Calculated properties

Within RPA@r2SCAN, TaNbPd4 (Cmmm, orthorhombic) is found to have an energy of mixing from TaPd2 and NbPd2 in the I4/mmm structure of 7.289 meV/atom.

A sheet of Pd2Se3 (Cmcm) (1 layer) was studied in PET-OMAD-S+D3(BJ) (machine-learned potential), where its cleavage energy equals 0.7 J/m².

La5NS4 (C2/m, monoclinic) was studied in DFT-r2SCAN, where its density of states within about 0.4 eV of the Fermi level equals 0.449 states/eV per atom.

Within HSE12s, a neutral Ag vacancy (4-fold site) in BaAg2CuF8 (I-4) (24-atom cell) is found to have a net spin moment of the cell of 1 μB and a largest spin moment on one atom of 0.653 μB.

A (0001)-oriented surface of Mn2Ga2Sn (P-3m1, trigonal) (film thickness 9.9 Å) was studied in vdW-DF-C09 (remark: doubtful: it includes the strain energy of another functional's geometry), where its surface energy equals 1.8 J/m².

Ta substituting for Sn in stannite Cu2CdSnSe4 (I-42m) (1 in 4) was studied in r2SCAN+rVV10, where its substitution energy equals 0.2 eV.

TaRh3 (P63/mmc, hexagonal) was studied in r2SCAN+rVV10, where its density of states within about 0.2 eV of the Fermi level equals 0.635 states/eV per atom.

Ta2Nb2W5 (Immm) was studied in optB88-vdW (remark: doubtful: it includes the strain energy of another functional's geometry), where its formation energy equals -0.1 eV per atom.

In experiments on GaTe0.5Se0.5 (alloy, monoclinic, C2/m), the band gap is 1.8 eV (nanostructure, photoluminescence). Within r2SCAN+D3(BJ), a sheet of Ga2TeSe (P63mc) (3 layers) is found to have a calculated band gap of 1.0 eV.

Within DFT-PBEsol, Ir4Co (R-3m, rhombohedral) is found to have a bulk modulus of 349 GPa.

A (001)-oriented surface of ScZrGe (P4/nmm, tetragonal) (film thickness 22.5 Å) was studied in DFT-PBEsol, where its surface energy equals 1.0 J/m².

MgIn2S2Te2 (C2, monoclinic) was studied in DFT-r2SCAN, where its shear modulus (Hill average) equals 14.86 GPa, its Young's modulus (Hill average) equals 38.14 GPa, its Poisson's ratio (Hill average) equals 0.283, its longitudinal speed of sound in a polycrystal equals 3.341 km/s, its transverse speed of sound in a polycrystal equals 1.838 km/s and its elastic Debye temperature equals 194.3 K.

Within r2SCAN+D3(BJ)-ATM, Na6Ca3Ge3SeBr17 (P1) is found to have a largest spin moment on one atom of 0.235 μB.

Within HISS+SOC, a (110) film of Sr2CaMg3 (thickness t ≈ 9 Å (ordered-cell indices), Na substitution at the outermost Ca sites) is found to have a density of states within about 0.2 eV of the Fermi level of 0.735 states/eV per atom.

A (100)-oriented surface of Sr3Cr2O8 (C2, monoclinic) (film thickness 12.9 Å) was studied in PET-OMat-S (machine-learned potential), where its surface energy equals 0.6 J/m².

Within DFT-r2SCAN, the (110) surface of Mo2C (Pbcn) (11.1 Å film) is found to have a surface energy of 3.0 J/m².

Within PET-OMat-S (machine-learned potential), a Ga substitutional on Ti (Ga_Ti) in A15 Ti3Ir (1 out of 24) is found to have a substitution energy of -0.1 eV.

Within DFT (LDA), a (110)-oriented surface of pyrite-type magnesium ditelluride (film thickness 12.4 Å) (remark: doubtful: it includes the strain energy of another functional's geometry) is found to have a surface energy of 0.6 J/m².

K3WS4 (I-43m, cubic) was studied in r2SCAN-L, where its calculated band gap equals 0.0 eV.

Rh5Ni (P4/mmm, tetragonal) was studied in SevenNet-l3i5 (machine-learned potential), where its shear modulus (Hill average) equals 93.22 GPa, its Young's modulus (Hill average) equals 248.3 GPa, its elastic constant C11 equals 409.5 GPa, its elastic constant C12 equals 129.6 GPa, its elastic constant C13 equals 210.5 GPa and its elastic constant C33 equals 297.5 GPa.

A neutral H interstitial (H_i) in Ti5Ir3 (P63/mcm, hexagonal) (periodic cell with 32 atoms) was studied in vdW-DF3-opt1, where its density of states within about 0.4 eV of the Fermi level equals 1.052 states/eV per atom.

Cu10Sn5Te13I2 (Cm) (middle pair) was studied in BEEF-vdW (remark: doubtful: it includes the strain energy of another functional's geometry), where its interaction energy of the pair (negative for attraction) equals -0.511 eV.

CaPtCuGa2 (I-4m2, tetragonal) was studied in PET-OMAD-S (machine-learned potential), where its elastic constant C44 equals 23.28 GPa, its Poisson's ratio (Hill average) equals 0.394, its longitudinal speed of sound in a polycrystal equals 3.611 km/s, its transverse speed of sound in a polycrystal equals 1.511 km/s and its elastic Debye temperature equals 194.8 K.

In experiments on HfSiO4 (I41/amd), the volume is 10.73 Å³/atom (diffraction). Within DFT (LDA), hafnon (hafnium silicate) is found to have a volume of 10 Å³ per atom.